PBEsol predicts that pyrochlore bismuth stannate (biaxially strained by +1% in the (110) plane) has a calculated smallest direct gap of 2.861 eV. MACE-MPA-0 (machine-learned potential) gives Y4AuCd [No. 123] an elastic constant C44 of 32.51 GPa, a Poisson's ratio (Hill average) of 0.305, a longitudinal speed of sound in a polycrystal of 3.568 km/s, a transverse speed of sound in a polycrystal of 1.891 km/s and an elastic Debye temperature of 207.1 K. r2SCAN+D3(BJ) predicts that GeAsSe [No. 52] has a longest distance from Ge to its first shell of neighbours of 2.472 Å. B3PW91 gives CuCd2ScTe4 [Fmm2] a calculated band gap of 2.46 eV. r2SCAN predicts that HfTeF2 [No. 59] has a median energy of the optical transitions of 4.274 eV. PBEsol gives β1-potassium hexafluorouranate(IV) an elastic Debye temperature of 272.3 K. HISS gives CoCu2Al4 [No. 166] a density of states within about 0.2 eV of the Fermi level of 0.227 states/eV per atom, a spin polarisation near the Fermi level of 10.89 % and a largest spin moment on one atom of 1.818 μB. PBEsol predicts that NbNi4 [No. 87] has a volume of 11.6 Å³ per atom. PET-MAD-S 1.6+D3(BJ) (machine-learned potential) predicts that potassium hexaiodotellurate [No. 148] has a shear modulus (Hill average) of 4.25 GPa, a Young's modulus (Hill average) of 11.45 GPa, an elastic constant C11 of 19.94 GPa, an elastic constant C12 of 9.82 GPa, an elastic constant C13 of 9.16 GPa and an elastic constant C33 of 15.89 GPa. MS0 predicts that MgSc2GeO6 [No. 146] (in the MgSc2HfO6 lattice) has a calculated band gap of 4.23 eV. Measurements on unstrained GeF4 (I-43m) find a volume of 16.50 Å³/atom (diffraction). r2SCAN+D3(BJ) gives germanium tetrafluoride [No. 15] (biaxially strained by +2% in the (010) plane) a volume of 14.3 Å³ per atom. LDA gives LiRhNiGa [F-43m] a density of states within about 0.2 eV of the Fermi level of 0.333 states/eV per atom, a mean Fermi velocity of 5.996 10⁵ m/s, a shear modulus (Hill average) of 76.01 GPa, a Young's modulus (Hill average) of 198.6 GPa, an elastic constant C11 of 240.0 GPa and an elastic constant C12 of 136.4 GPa.